Calculated properties

We ran SevenNet-0 (machine-learned potential) on La2YMn4Sn4 (Immm) (at 6 GPa) (remark: not the ground state) and found that its average volume per atom is 21.2 Å³ per atom.

When hexagonal yttrium(III) oxide (P-3m1) is calculated with hybrid DFT (HSE06), the average volume per atom is 13.4 Å³ per atom. When Y2O3 (Ia-3) is measured, the volume is 14.89 Å³/atom (diffraction).

We ran SOGGA on RbAg3F6 (Cmmm) and found that its average volume per atom is 16.6 Å³ per atom.

When rutile niobium dioxide is calculated with DFT (PBEsol), the average volume per atom is 11.7 Å³ per atom. Experiment gives NbO2 (I41/a) a volume of 11.72 Å³/atom (diffraction).

We ran HSE12s on Fe3MnPtNi7 (Pmmm) (remark: doubtful: the cell isn't fully relaxed) and found that its average volume per atom is 13.2 Å³ per atom.

We ran DFT (PBEsol) on Cd2HgZnTe4 (Cm) and found that its average volume per atom is 32.6 Å³ per atom.

When 2H-copper(I) aluminate (P6_3/mmc) is calculated with rigid-ion Morse (force field), the average volume per atom is 9.8 Å³ per atom. Experimentally, it has a volume of 9.99 Å³/atom (diffraction).

When Mg3NbAu4 (P4/mmm) is calculated with DFT (r2SCAN), the average volume per atom is 17.4 Å³ per atom.

When sulfur(IV) oxide (SO2) (P2_1) (at 0.5 GPa) is calculated with rev-vdW-DF2, the average volume per atom is 16.8 Å³ per atom. In the lab, SO2 (Aea2) at ambient pressure shows a volume of 18.45 Å³/atom (143 K, diffraction).

We ran DFT (PBEsol) on In2Cu2BiSb (P-4m2) and found that its average volume per atom is 22.3 Å³ per atom.

We ran DFT (LDA) on Hf6CoGa2 (P-62m) (at 4 GPa) and found that its average volume per atom is 17.6 Å³ per atom.

When VFe4AlSi2 (R3m) (-0.8% uniaxial strain along [0001]) is calculated with DFT (r2SCAN), the average volume per atom is 10.7 Å³ per atom.

When V4CrMo (Cmmm) is calculated with DFT (r2SCAN), the average volume per atom is 13.3 Å³ per atom.

When Mg2AgAuSe4 (Cmmm) is calculated with DFT (r2SCAN), the average volume per atom is 23.5 Å³ per atom.

When Ga2Al4P3As3 (Pm) (-1% biaxial strain in the (001) plane) is calculated with MACE-MPA-0+D3(BJ) (machine-learned potential), the average volume per atom is 21.2 Å³ per atom.

When NaAs3O4I2 (Amm2) (at 2 GPa) is calculated with MACE-MPA-0 (machine-learned potential), the average volume per atom is 18.2 Å³ per atom.

When zincblende indium(III) antimonide (+1.6% biaxial strain in the (110) plane) is calculated with SG4, the average volume per atom is 35.3 Å³ per atom. Measurements on unstrained InSb (F-43m) find a volume of 33.85 Å³/atom (diffraction).

We ran hybrid DFT (HSE06) on HfScIr2 (Fm-3m) and found that its average volume per atom is 17.0 Å³ per atom.

We ran BEEF-vdW on Ta8SeS3 (I4mm) (at 12 GPa) and found that its average volume per atom is 16.3 Å³ per atom.

We ran DFT (PBEsol) on Ru6PtNi2 (P-3m1) (at 3 GPa) and found that its average volume per atom is 12.9 Å³ per atom.

We ran DFT (PBEsol) on Fe8Co3Pt2Ni3 (Amm2) and found that its average volume per atom is 11.5 Å³ per atom.

When TaRu (P4/nmm) is calculated with SCAN+rVV10, the average volume per atom is 15.7 Å³ per atom. In the lab, TaRu (P4/mmm) shows a volume of 15.79 Å³/atom (diffraction).

When Cu6Si (R-3m) is calculated with SevenNet-l3i5 (machine-learned potential), the average volume per atom is 12.0 Å³ per atom.

We ran SevenNet-l3i5 (machine-learned potential) on Fe6SnSi (R-3m) and found that its average volume per atom is 12.5 Å³ per atom.